Computed values

formula; space group; theory; remark; result; observed
P-421m BaTe3(001)/I4mm Pb2ZrTiO6(110) [perovskite (100)]; -; r²SCAN+rVV10 with HSE06 band edges; -; band offset VBM(film) − VBM(substrate) -0.550 eV; -
film of Pmmn CuTe(001) on P21 Te2O5(10-1), fit 2; -; r²SCAN+rVV10; -; "shortest film–substrate distance 1.99 Å; interfacial dipole -0.777 eV"; -
Ag(001) on SrO-ended SrTiO3(001) (cubic perovskite structure); -; r²SCAN+rVV10 with HSE06 band edges; -; n-type SBH 1.33 eV; -
Li4Ta3NbO12; R3, no. 146; DD-r²SCANH with spin-orbit coupling; -; computed Eg 5.87 eV; LiNb0.25Ta0.75O3 (alloy, R3c): band gap = 4.18 eV (diffuse reflectance)
P63mc CdSe(10-10)/Ama2 Sr2SnS4(100); -; r²SCAN+rVV10 with HSE06 band edges; -; "band offset VBM(film) − VBM(substrate) 0.422 eV; band offset CBM(film) − CBM(substrate) -1.71 eV"; -
bilayer with AlOCl on top of MoS2; -; r²SCAN+rVV10; -; "adhesion energy 13.2 meV/Å^2; interlayer separation 3.38 Å; interfacial dipole -0.0808 eV"; -
I4/mmm Sr2TiO4(001)/I-4 Cu2ZnSnS4(001), fit 2; -; r²SCAN+rVV10 with HSE06 band edges; -; "band offset VBM(film) − VBM(substrate) -1.79 eV; band offset CBM(film) − CBM(substrate) 0.410 eV"; -
Fm-3m NiSi2(110)/I-42m Cu2HgGeS4(001); -; r²SCAN+rVV10 with HSE06 band edges; this method failed a lab check: a barrier's change between two metals on one substrate; "n-type SBH 0.324 eV; p-type SBH 0.759 eV"; -
Pm-3m YMg(110) on Pm-3m ThTe(110); -; r²SCAN+rVV10; -; "work of separation 1.88 J/m^2; shortest film–substrate distance 3.26 Å; work function of the film minus that of the substrate 1.05 eV"; -
film of R-3m RbTmO2(0001) on R3m InSe(0001); -; r²SCAN+rVV10; -; "work of separation 0.297 J/m^2; shortest film–substrate distance 3.64 Å; interfacial dipole -2.65 eV"; -
film of P63mc MoN(11-20) on R3m ZrCl2(0001); -; r²SCAN+rVV10; this method failed a lab check: work of separation; work of separation 0.514 J/m^2; -
film of P-3m1 MgI2(0001) on R-3m NaYS2(0001); -; r²SCAN+rVV10; -; "work of separation 0.266 J/m^2; shortest film–substrate distance 3.31 Å; interfacial dipole 0.308 eV"; -
film of I-42d ZnSnP2(101) on P63/mmc MoSe2(0001); -; r²SCAN+rVV10; -; "work of separation 0.222 J/m^2; shortest film–substrate distance 3.14 Å; interfacial dipole 0.0277 eV"; -
Hf3SnO8; P-1; r²SCAN; -; B0 201 GPa; -
Mg0.6Y0.4O1.2 on GaN; -; r²SCAN with hybrid band edges; a learned potential made the glass; hole barrier height 1.62 eV; -
film of Pmmn Cu3Al(001) on Fm-3m Co(111); -; r²SCAN+rVV10; -; "work of separation 3.79 J/m^2; shortest film–substrate distance 2.44 Å; work function of the film minus that of the substrate -0.386 eV"; -